DFT results

Within DFT-LDA, monoclinic In₂AsAlSb₄ (space group Pm, monoclinic) (remark: without LO-TO splitting) is found to have a highest zone-center phonon of 320 cm-1.
trigonal BaBe₂P₂ (space group P-3m1, trigonal) was studied in DFT (PBEsol) (remark: without LO-TO splitting), where its highest zone-center phonon equals 510 cm-1.
Within r2SCAN meta-GGA, orthorhombic BeCd₃Se₂Te₂ (space group Pmm2, orthorhombic) (in the unit cell of BeHg₃Se₂Te₂) (remark: without LO-TO splitting) is found to have a highest zone-center phonon of 433 cm-1.
Within r2SCAN meta-GGA, scheelite LaNbO₄ (-1.5% axial strain in the [001] direction) (remark: without LO-TO splitting) is found to have a highest zone-center phonon of 806 cm-1. In the lab, LaNbO4 (C2/c) shows a highest zone-centre phonon of 803 cm⁻¹ (at room temperature, by Raman spectroscopy, on a polycrystal).
Within HSE06 hybrid DFT, monoclinic PbSnSSe (space group Cm, monoclinic) (remark: without LO-TO splitting) is found to have a highest zone-center phonon of 261 cm-1.
trigonal Pb₅SnSe₃Te₃ (space group P3m1, trigonal) was studied in GFN1-xTB (tight binding) (remark: without LO-TO splitting), where its highest zone-center phonon equals 191 cm-1.
tetragonal HfSiS₄ (space group I4₁/amd, tetragonal) was studied in DFT (PBEsol) (remark: without LO-TO splitting), where its highest zone-center phonon equals 579 cm-1.
Ti2Rh2Co3Ni (space group Fmmm) (+2.4% uniaxial strain along [001], other dimensions held) was studied in PET-MAD-S 1.6 (machine-learned potential) (remark: without LO-TO splitting), where its highest zone-center phonon equals 279 cm-1.
Within DFT (PBEsol), trigonal Cs₂SnF₆ (space group P-3m1, trigonal) (remark: doubtful: two programs disagree under PBEsol; without LO-TO splitting) is found to have a highest zone-center phonon of 535 cm-1.
Within HSE06 hybrid DFT, rhombohedral NaICl₂ (space group R-3m, rhombohedral) (remark: without LO-TO splitting) is found to have a highest zone-center phonon of 263 cm-1.
Within MACE-MPA-0 (machine-learned potential), TiCu3 (space group Pm-3m) (on the lattice of TiPd3) (remark: without LO-TO splitting) is found to have a highest zone-center phonon of 153 cm-1.
Within DFT (PBEsol), trigonal In₄Al₂PSb₅ (space group P3m1, trigonal) (in the unit cell of Ga₄Al₂PSb₅) (remark: without LO-TO splitting) is found to have a highest zone-center phonon of 357 cm-1.
monoclinic ZrGe₂S₂Se₄ (space group C2, monoclinic) was studied in r2SCAN+rVV10 (remark: doubtful: it relaxed to a cell whose proportions differ from the given one's by over 8%; without LO-TO splitting), where its highest zone-center phonon equals 342 cm-1.
Within optB88-vdW, tetragonal Nb₂Co (space group I4/mcm, tetragonal) (remark: without LO-TO splitting) is found to have a highest zone-center phonon of 302 cm-1.
Within DFT (PBEsol), hexagonal Zr₆BSi₂ (space group P-62m, hexagonal) (remark: without LO-TO splitting) is found to have a highest zone-center phonon of 513 cm-1.
Within HSE03, cubic MnNi₇ (space group Fm-3m, cubic) (remark: without LO-TO splitting) is found to have a highest zone-center phonon of 303 cm-1.
cubic Zn₃Y (space group Pm-3m, cubic) was studied in PET-MAD-S 1.6 (machine-learned potential) (remark: without LO-TO splitting), where its highest zone-center phonon equals 189 cm-1.
Within r2SCAN meta-GGA, triclinic HgTlAlSeTe₃ (space group P1, triclinic) (remark: without LO-TO splitting) is found to have a highest zone-center phonon of 341 cm-1.
Within HSE06 hybrid DFT, LaFeGe3 (space group I4mm) (-2.25% biaxial strain in the (001) plane, other dimensions held) (remark: without LO-TO splitting) is found to have a highest zone-center phonon of 334 cm-1.
Within HSE06 hybrid DFT, WRhCu2 (space group P4/mmm) (remark: without LO-TO splitting) is found to have a highest zone-center phonon of 217 cm-1.
stannite BeCu₂SnS₄ was studied in PET-OMAD-S (machine-learned potential) (remark: without LO-TO splitting), where its highest zone-center phonon equals 558 cm-1.
tetragonal LaTiPd₂ (space group P4/mmm, tetragonal) was studied in MACE-MPA-0 (machine-learned potential) (remark: without LO-TO splitting), where its highest zone-center phonon equals 179 cm-1.
orthorhombic SiC (space group Imm2, orthorhombic) (under 15 GPa pressure) was studied in MEAM (force field) (remark: without LO-TO splitting), where its highest zone-center phonon equals 2190 cm-1. Experimentally, SiC (3C (zinc blende), F-43m) at ambient pressure has a highest zone-centre phonon of 797.5 cm⁻¹ (292 K, FTIR reflectance).
Within PET-OMAD-S (machine-learned potential), orthorhombic Sr₂AgZn (space group Amm2, orthorhombic) (remark: without LO-TO splitting) is found to have a highest zone-center phonon of 137 cm-1.